When C1 Ge2 Si2 (R3m) (at 1 GPa) is calculated with rev-vdW-DF2, the volume is 17 Å³/atom.
When SnSi5Ge6 (C2) is calculated with AM05, the volume is 23 Å³/atom.
When molybdenum diboride (P6<sub>3</sub>/mmc) (+1.5% biaxial strain in the (11-20) plane) is calculated with PBE, the volume is 10 Å³/atom. Experimentally, unstrained MoB2 (P6/mmm) has a volume of 8.27 Å³/atom (diffraction).
When cobalt (Fm-3m) is calculated with PBEsol, the volume is 11 Å³/atom. When it is measured, the volume is 11.13 Å³/atom (291 K, diffraction).
We ran PBEsol on Ge4 Se1 Sn3 Te6 (Cm) and found that its volume is 28 Å³/atom.
When Co1 Pd1 (Cmmm) is calculated with SevenNet-l3i5 (machine-learned potential), the volume is 13 Å³/atom.
When Al2 Ge1 O6 Sn1 (R3) is calculated with MACE-MPA-0 (machine-learned potential), the volume is 11 Å³/atom.
When Be12Pt (I4/mmm) (+1.5% uniaxial strain along [001]) is calculated with PBE, the volume is 9 Å³/atom.
We ran PET-OMAD-S (machine-learned potential) on Hf3 N4 Zr1 (P-1) (C2/m order with 42% unlike pairs) and found that its volume is 11 Å³/atom.
We ran PET-OMat-S (machine-learned potential) on Cs2 P2 Si1 (Ibam) (-1% uniaxial strain along [010]) and found that its volume is 34 Å³/atom. In the lab, unstrained Cs2 P2 Si1 (Ibam) shows a volume of 32.66 Å³/atom (diffraction).
We ran MACE-MPA-0 (machine-learned potential) on Hg1 Mn1 S2 (P3m1) and found that its volume is 25 Å³/atom.
We ran RPBE on C1 Ge3 Si4 (P-43m) and found that its volume is 19 Å³/atom.
When Co1 Fe4 (Fmmm) (+2% biaxial strain in the (001) plane) is calculated with SevenNet-0 (machine-learned potential) (remark: doubtful: it relaxed to a cell whose proportions differ from the given one's by over 8%), the volume is 11 Å³/atom.
When As2 Ca1 V2 (P-3m1) (-0.75% biaxial strain in the (0001) plane) is calculated with PBE, the volume is 19 Å³/atom.
When iron (I4/mmm) (-0.5% biaxial strain in the (001) plane) is calculated with MACE-MPA-0 (machine-learned potential), the volume is 10 Å³/atom. When unstrained Fe (Im-3m) is measured, the volume is 11.77 Å³/atom (300 K, diffraction).
We ran SevenNet-0 (machine-learned potential) on Mn3Ir (P63/mmc) (+1.5% uniaxial strain along [1-100]) and found that its volume is 12 Å³/atom.
We ran LDA on antimony (Cmce) (at 2 GPa) and found that its volume is 28 Å³/atom. Measurements on Sb (R-3m) at ambient pressure find a volume of 30.14 Å³/atom (diffraction).
We ran PBEsol on Br3 Cl3 Rb2 Te1 (R3m) and found that its volume is 32 Å³/atom.
We ran PBEsol on Ag1 Au3 (Pmmn) and found that its volume is 17 Å³/atom.
When Cu2 In1 O4 Sc1 (P-3m1) is calculated with PBE, the volume is 14 Å³/atom.
When Hf3 O8 Zr1 (Pmm2) (-1.5% biaxial strain in the (010) plane) is calculated with r2SCAN+rVV10, the volume is 11 Å³/atom.
When As2 In4 P1 Sb1 (R3m) (+2% biaxial strain in the (0001) plane) is calculated with LDA, the volume is 29 Å³/atom.
When MnMoN2 (P-6m2) is calculated with PBEsol, the volume is 9 Å³/atom.
We ran PBE on Co1 Ni2 Si6 (P-3m1) and found that its volume is 13 Å³/atom.
When anatase (titanium dioxide) is calculated with PBE, the volume is 12 Å³/atom. When it is measured, the volume is 11.35 Å³/atom (298 K, diffraction).
We ran PET-OMAD-S (machine-learned potential) on C14 TiMn<sub>2</sub> (+1.5% uniaxial strain along [1-100]) and found that its volume is 12 Å³/atom. Measurements on unstrained TiMn2 (P63/mmc) find a volume of 13.38 Å³/atom (diffraction).
We ran PBEsol on BaSrHf2O6 (P4/mmm) and found that its volume is 14 Å³/atom.
When As2 Ti1 W1 (Imm2) (+0.5% biaxial strain in the (010) plane) is calculated with PET-OMat-S (machine-learned potential), the volume is 17 Å³/atom.
When Fe1 Pt3 (P4/mmm) is calculated with MACE-MPA-0 (machine-learned potential), the volume is 15 Å³/atom. Experimentally, Fe1 Pt3 (Pm-3m) has a volume of 14.42 Å³/atom (diffraction).
We ran PET-OMat-S (machine-learned potential) on B1 C2 N1 (Pmm2) (+1.5% uniaxial strain along [010]) and found that its volume is 6 Å³/atom.
When stannite Cu<sub>2</sub>HgSnSe<sub>4</sub> is calculated with rSCAN, the volume is 25 Å³/atom. In experiments on it, the volume is 24.25 Å³/atom (diffraction).
When As1 Ga4 Sb3 (R3m) is calculated with SevenNet-0 (machine-learned potential), the volume is 28 Å³/atom.